Computed values

According to WC, Bi2SbSe3 (P3m1) (with the lattice vectors of Bi2SbTe3) has a calculated band gap Eg of 0.00 eV.

According to HSE06@PBE, the strontium aluminum zirconium oxide SrAl2ZrO6 (P4/mmm) has a calculated band gap Eg of 3.66 eV.

According to r2SCAN, MgFeO2 (R-3m) (+1.6% biaxial strain in the (0001) plane) has a calculated band gap Eg of 0.00 eV.

According to r2SCAN, fluorite PrO2 (Fm-3m) has a calculated band gap Eg of 0.00 eV. As measured, PrO2 (Fm-3m) has an optical gap of 2.0 eV (from O 2p to Pr 4f states, at an unstated temperature, by diffuse reflectance).

At the PBE level, the hafnium zirconium rhenium silicide HfZrRe2Si2 (Pm) shows a calculated band gap Eg of 0.00 eV.

At the PBEsol level, olivine FeLiAsO4 (remark: not the ground state) shows a calculated band gap Eg of 0.00 eV.

At the BLYP level, Zr2MgN3Br (P4/mmm) shows a calculated band gap Eg of 0.00 eV.

At the PBE level, the barium titanium ruthenium oxide Ba2TiRuO6 (Fm-3m) ([110], [001] shear strain component = +4.5%) shows a calculated band gap Eg of 0.00 eV.